First-principles data

[DFT-PBEsol] Ba₃Fe₃Si₂NbO₁₄ in #150 (remark: not the ground state): maximum local spin moment = 3.683 μ_B [measured: ordered moment 4.04 μB (for Fe, at 1.5 K, by neutron diffraction, on a powder)]
[r2SCAN+D3(BJ)] TiSn3S8 in P-3m1, N substituting for S (site 3 of 4), 1 in 24 (remark: doubtful): maximum local spin moment = 0.589 μ_B
[DFT-HSE06] fergusonite GdNbO₄, (110) facet, 4.8 Å film: maximum local spin moment = 6.902 μ_B
[DFT-HSE06] LaCrS₃ in #62, (010) facet, 5.7 Å film: maximum local spin moment = 2.955 μ_B
[HISS] BaLaFeO₄ in #107, (100) facet, 7.5 Å film: maximum local spin moment = 4.184 μ_B
[DFT-HSE06] ScNiNO in #47: maximum local spin moment = 1.646 μ_B
[DFT-r2SCAN] TlCrO₂Cl₂ in #25, two-dimensional crystal, 2 layers: maximum local spin moment = 2.919 μ_B
[N12] Na2NiGaF7 in Imma (remark: not the ground state): maximum local spin moment = 1.656 μ_B
[DFT-HSE06] Eu₂H₃Br in #164, (112̄0) facet, 5.9 Å film: maximum local spin moment = 6.728 μ_B
[r2SCAN+D3(BJ)-ATM] Ga₂AlSb₃ in #186, neutral vacancy on the Sb sublattice (next to 3 Al and 1 Ga), 36-atom cell: maximum local spin moment = 0.113 μ_B
[DFT-r2SCAN] Hf₂MoO₆ in #12, Hf-site vanadium, 25% V (remark: doubtful): maximum local spin moment = 1.621 μ_B
[DFT-HSE06] MgLa2RhO6 in P21/c: maximum local spin moment = 0.628 μ_B